{"formula": "antiperovskite Mn3GaC", "case": "magnetic ordering: ferromagnetic", "xc": "r²SCAN", "density of states N(E) averaged over approximately EF ± 0.4 eV [states/eV per atom]": 0.689, "spin polarisation in the vicinity of the Fermi level [%]": -13.44, "maximum spin magnetic moment on a single atom [μB]": 2.815, "experiment": "Mn3GaC (Pm-3m): ordered moment = 1.54 μB (powder, for Mn, 150 K, neutron diffraction)"}
{"formula": "cobalt disulfide", "sg": "Pa-3", "xc": "r²SCAN", "density of states N(E) averaged over approximately EF ± 0.4 eV [states/eV per atom]": 0.335, "spin polarisation in the vicinity of the Fermi level [%]": 89.53, "maximum spin magnetic moment on a single atom [μB]": 0.937, "experiment": "ordered moment = 0.9 μB (pyrite, for Co, 2 K)"}